skutterudite CoAs3: theory against experiment

### Band gap
| source | value | notes |
|---|---|---|
| LDA | 0.00 eV | calculated |
| PBEsol | 0.00 eV | calculated |
| r2SCAN with spin-orbit coupling, on the r2SCAN structure | 0.17 eV | calculated |
| HSE06, on the r2SCAN structure | 0.61 eV | calculated |
| MS2 | 0.31 eV | calculated |
| revTPSS | 0.00 eV | calculated |
| HSEsol | 0.50 eV | calculated |
| r2SCAN+D4 | 0.22 eV | calculated |
| PBE | 0.00 eV | calculated |
| r2SCAN | 0.18 eV | calculated |
| PBE0, on the r2SCAN structure | 1.20 eV | calculated |
| PW91 | 0.00 eV | calculated |
| PBE0 | 1.08 eV | calculated |
| HSE06 | 0.61 eV | calculated |
| lab | 0.18 eV | skutterudite, polycrystal, hot-pressed, thermal gap from resistivity |
| lab | 0.25 eV | thermal gap, approximate |

### Volume
| source | value | notes |
|---|---|---|
| revPBE+D3 | 16.75 Å³/atom | calculated |
| r2SCAN0 | 16.89 Å³/atom | calculated |
| PBE | 17.66 Å³/atom | calculated |
| optB88-vdW | 17.74 Å³/atom | calculated |
| MS2 | 16.91 Å³/atom | calculated |
| PBEsol | 16.92 Å³/atom | calculated |
| PBE0 | 17.02 Å³/atom | calculated |
| r2SCAN+D3 | 16.96 Å³/atom | calculated |
| r2SCAN | 17.23 Å³/atom | calculated |
| MACE-MPA-0 (machine-learned potential) | 17.74 Å³/atom | calculated |
| vdW-DF3-opt2 | 17.38 Å³/atom | calculated |
| LDA | 16.54 Å³/atom | calculated |
| HSE06 | 17.03 Å³/atom | calculated |
| PBE+U | 17.65 Å³/atom | calculated |
| lab | 17.20 Å³/atom | diffraction |

### Electronic dielectric constant
| source | value | notes |
|---|---|---|
| r2SCAN shifted to the HSE06 gap | 19.1 | calculated |
| r2SCAN | 22.76 | calculated |
| lab | 26.25 | - |